DFT results

## BaCaTi<sub>2</sub>O<sub>6</sub> (I-42m)
PBE results
remark: doubtful: it includes the strain energy of another functional's geometry
formation energy: -3.04 eV per atom

## MgCd2ZnO4 (Amm2)
MACE-MPA-0 (machine-learned potential) results
formation energy: -1.63 eV per atom

## Pb<sub>2</sub>Zn<sub>2</sub>TeSe<sub>3</sub> (Fmm2)
PET-OMat-S (machine-learned potential) results
formation energy: -0.43 eV per atom

## Bi2ScFeO6 (Cm)
revTPSS results
remark: doubtful: it includes the strain energy of another functional's geometry
formation energy: -1.77 eV per atom

## NbCrN (P4/nmm)
MACE-MPA-0 (machine-learned potential) results
formation energy: -0.76 eV per atom

## KLaTi2O6 (Amm2)
PBEsol results
remark: doubtful: it includes the strain energy of another functional's geometry
formation energy: -3.18 eV per atom

## Cu<sub>2</sub>NBr (C2)
r2SCAN+D3(BJ) results
remark: doubtful: it includes the strain energy of another functional's geometry
formation energy: 0.35 eV per atom

## CaBeO<sub>4</sub> (P2<sub>1</sub>/c)
PBEsol+D3 results
remark: doubtful: it includes the strain energy of another functional's geometry
formation energy: -1.75 eV per atom

## Ca<sub>2</sub>Y<sub>2</sub>CBi<sub>2</sub> (P-6m2)
AM05 results
remark: doubtful: it includes the strain energy of another functional's geometry
formation energy: -0.32 eV per atom

## Sr<sub>2</sub>NbSnO<sub>6</sub> (P4/mmm)
BLYP results
formation energy: -2.70 eV per atom

## Pt2Ni2GeSi (P-6m2)
LDA results
remark: doubtful: it includes the strain energy of another functional's geometry
formation energy: -0.37 eV per atom

## CoNi<sub>2</sub>Pd (Cmmm)
PBE results
formation energy: 0.07 eV per atom

## In2AlAs3 (Pm)
MACE-MPA-0 (machine-learned potential) results
formation energy: -0.31 eV per atom

## PbCd<sub>3</sub>Se<sub>4</sub> (Cm)
PET-OMat-S+D3(BJ) (machine-learned potential) results
formation energy: -0.48 eV per atom

## WV<sub>3</sub>SeTe<sub>7</sub> (Pm)
PET-MAD-S 1.6 (machine-learned potential) results
remark: doubtful: it includes the strain energy of another functional's geometry
formation energy: -0.34 eV per atom

## Mo<sub>9</sub>PtNiCu (P4mm)
PBEsol results
formation energy: 0.06 eV per atom

## PdNiSi<sub>2</sub> (Pmc2<sub>1</sub>)
PBE results
remark: doubtful: it includes the strain energy of another functional's geometry
formation energy: -0.50 eV per atom

## Sn<sub>2</sub>PbSi (Pmm2)
PBE results
formation energy: 0.21 eV per atom

## LaAgAl3 (I4mm)
AM05 results
formation energy: -0.41 eV per atom

## Nb<sub>2</sub>WMoSe<sub>8</sub> (Imm2)
PBE+D3(BJ) results
formation energy: -0.72 eV per atom

## CuCoW<sub>2</sub>O<sub>8</sub> (C2/c)
PBE+U results
formation energy: -1.82 eV per atom

## HfSnO<sub>4</sub> (P2<sub>1</sub>/c)
r2SCAN results
remark: doubtful: it includes the strain energy of another functional's geometry
formation energy: -2.90 eV per atom

## AlPN<sub>2</sub> (Amm2)
PBE+D4 results
remark: doubtful: it includes the strain energy of another functional's geometry
formation energy: -0.14 eV per atom

## PtCoNi<sub>6</sub> (P4/mmm)
r2SCAN results
remark: doubtful: it includes the strain energy of another functional's geometry
formation energy: -0.04 eV per atom

## CuCrO2 (R-3m)
PBE results
formation energy: -1.42 eV per atom
observed: formation enthalpy = -670.8 kJ/mol, or -1.738 eV/atom (delafossite 3R, powder, 298 K, third-law analysis of literature emf data with measured heat capacity)

## Mg<sub>3</sub>PbF<sub>8</sub> (Cmmm)
PW91 results
remark: doubtful: it includes the strain energy of another functional's geometry
formation energy: -3.07 eV per atom

## V<sub>3</sub>Mn<sub>3</sub>Sn<sub>2</sub> (Amm2)
PBEsol results
formation energy: 0.00 eV per atom

## LaLuAl2O6 (Pmma), Pmma order with 67% unlike pairs
SevenNet-0+D3(BJ) (machine-learned potential) results
formation energy: -3.43 eV per atom

## CsRb<sub>2</sub>NiF<sub>6</sub> (R-3)
PBE+U results
formation energy: -2.62 eV per atom

## Sr2ZrPbO6 (P4/mmm)
SevenNet-0 (machine-learned potential) results
formation energy: -2.43 eV per atom

## HfSnCl<sub>8</sub> (P2)
LDA results
remark: doubtful: it includes the strain energy of another functional's geometry
formation energy: -1.56 eV per atom

## Y4Sc3AlN8 (P2/m)
AM05 results
remark: doubtful: it includes the strain energy of another functional's geometry
formation energy: -1.88 eV per atom